Calculations on InCu7O4 in P2/m (+1.5% biaxial strain in the (100) plane) with GGA-PBE yield a maximum first-shell bond length around copper of 1.898 Å and a relative change in the (100) interplanar spacing of -2.511 %.

Calculations on ZrTiN2 in R-3m with GGA-PBEsol yield a density ρ of 6.562 g/cm3, a mean NN distance of 2.171 Å, an a of 3.108 Å, a c lattice constant of 15.16 Å and a minimum distance from Ti to any other atom of 2.145 Å.

With PET-MAD-S 1.6 (machine-learned potential), we obtain for Ga3N2As in Imm2 a Hill-averaged shear modulus GH of 70.77 GPa, a Young's modulus E in the Hill approximation of 179.3 GPa, a Poisson's ratio (Voigt–Reuss–Hill average) of 0.267, an empirically estimated Vickers hardness of 10.69 GPa, a longitudinal wave velocity of the polycrystalline aggregate of 6.098 km s⁻¹ and a polycrystalline transverse sound velocity of 3.439 km s⁻¹.

With PBE+U, we obtain for Gd2ZnP3 in Pnma a maximum site-projected spin moment of 6.900 μ_B.

Calculations on HfNCl in R-3m with PBEsol0 yield a calculated direct gap Eg,dir of 4.385 eV. Experimentally, HfNCl (R-3m) has a smallest direct gap of 4.0 eV (powder, optical spectroscopy).

With GGA-PBEsol, we obtain for AlNbC2 in P63mc a density ρ of 4.652 g/cm3, a mean NN distance of 2.021 Å, an a of 3.442 Å and a c lattice constant of 10.01 Å.

With GGA-PBE, we obtain for In2CS in P3m1 (+2% biaxial strain in the (0001) plane) a cell volume per atom of 22.1 Å^3/atom.

Calculations on PbZn3Se2Te2 in R3m with GGA-PBE yield a density ρ of 5.340 g/cm3, a mean NN distance of 2.610 Å, an a of 4.198 Å, a c lattice constant of 49.92 Å and a mean distance d_avg of the 6 nearest atoms from the Zn site of 3.303 Å.